First-principles data

| compound | space group | case | measured | theory | remark | result |
|---|---|---|---|---|---|---|
| vulcanite copper monotelluride | Pmmn | - | - | HSE12s | - | computed VBM–CBM gap 0.00 eV |
| 1T-germanium diiodide | - | (0001) in-plane biaxial strain of +1.5% | unstrained GeI2 (P-6m2): volume = 32.94 Å³/atom (diffraction) | r²SCAN+rVV10 | - | atomic volume 36.2 Å3/atom |
| tetragonal ordered AlP$_{0.8}$Sb$_{0.2}$ | I$\bar{4}$m2 | - | - | N12 | - | E$_{form}$ -0.37 eV atom⁻¹ |
| CdPb2S3 | Immm | +1.6% biaxial strain in the (001) plane, other dimensions held | - | DFT-PBEsol | - | strain energy 5.420 meV/atom; average in-plane normal stress (+ tensile, − compressive) 2.210 GPa |
| Hf2ZrTiN4 | Pmmm | - | - | r²SCAN+D3(BJ) | - | electronic density of states near the Fermi level (within about 0.2 eV) 0.350 states/eV per atom |
| In4Sn | C2/m | +1.5% biaxial strain in the (001) plane | - | AM05 | doubtful | strain energy 3.681 meV/atom |
| CdPb4S5 | Immm | - | - | DFT-PBEsol | - | computed E$_{g}$^dir 0.657 eV |
| BeInAlSe3S | P1 | - | - | DFT (r2SCAN) | - | CBM effective mass 0.23 mₑ |